{"compound": "TiPdSi2", "space_group": "Pmc21", "system": "(010) surface, 14.3 Å film", "method": "PBE", "remark": "doubtful: it includes the strain energy of another functional's geometry", "surface energy [J/m2]": 1.29}
{"compound": "ordered In0.5Al0.5Bi(010)", "space_group": "Amm2", "system": "6.0 Å thick film", "method": "PBEsol", "remark": "doubtful", "density of states within about 0.2 eV of the Fermi level [states/eV per atom]": 0.459}
{"compound": "low cristobalite (silicon dioxide)", "system": "(100) surface plane, 7.6 Å thick film", "method": "BLYP", "electron affinity [eV]": 2.23, "observed": "SiO2 (amorphous): electron affinity = 0.9 eV (298 K)"}
{"compound": "ordered In0.25Ga0.25Al0.5N", "space_group": "Cm", "method": "HSE06", "calculated widest gap near the Fermi level [eV]": 2.983, "calculated gap between filled and empty levels [eV]": 2.983}
{"compound": "MnCoP", "space_group": "Pnma", "method": "PBE", "lattice constant a [Å]": 5.895, "lattice constant b [Å]": 3.458, "lattice constant c [Å]": 6.687, "density [g/cm³]": 7.058, "mean distance to the nearest neighbour [Å]": 2.263, "shortest distance between two atoms [Å]": 2.188, "observed": "a = 5.96, b = 3.49, c = 6.717 Å (diffraction, on the paper's own axes)"}
{"compound": "GeSi5", "space_group": "P2/m", "system": "Al substituting for Ge, 1 in 4", "method": "AM05", "remark": "doubtful: it includes the strain energy of another functional's geometry", "substitution energy [eV]": 0.96}
{"compound": "Ni3Zn2Al", "space_group": "P4/mmm", "system": "neutral vacant Ni site (VNi) (14-fold site), 24 atoms/cell", "method": "LDA", "density of states within about 0.4 eV of the Fermi level [states/eV per atom]": 0.468}
{"compound": "CsCl-type ruthenium aluminide(110)", "system": "10.5 Å thick film", "method": "PBEsol", "calculated band gap [eV]": 0.00, "observed": "bulk RuAl (Pm-3m): band gap = 0 eV (metallic, no gap)"}
{"compound": "cubic mercuric telluride", "space_group": "F-43m", "method": "PBEsol", "remark": "doubtful: the k-mesh, or the interpolation on it, may be too coarse", "shear modulus (Hill average) [GPa]": 11.19, "Young's modulus (Hill average) [GPa]": 30.89, "elastic constant C11 [GPa]": 50.93, "elastic constant C12 [GPa]": 39.16, "elastic constant C44 [GPa]": 17.17, "Poisson's ratio (Hill average)": 0.381, "observed": "shear modulus = 14.7 GPa, Young's modulus = 39.4 GPa (290 K, Hill average from single-crystal stiffnesses), C11 = 53.86 GPa (single crystal, 290 K, ultrasonic), C12 = 36.6 GPa (zinc blende, 300 K), C44 = 21.23 GPa (single crystal, 298 K), Poisson's ratio = 0.35 (290 K, Hill average from single-crystal stiffnesses)"}
{"compound": "Cd4Zn2S3Se3", "space_group": "P3m1", "system": "As substitutional on S (AsS) (next to 1 Cd and 3 Zn), 1 in every 9 substituted", "method": "PET-OMat-S (machine-learned potential)", "substitution energy [eV]": 1.55}
{"compound": "Ga2AlBi3(100)", "space_group": "I-4m2", "system": "4.5 Å thick film", "method": "PBEsol", "electron affinity [eV]": 3.83}
{"compound": "monoclinic Nb6C5", "space_group": "C2/m", "method": "PBE", "remark": "doubtful: it includes the strain energy of another functional's geometry", "energy of formation [eV/atom]": -0.64}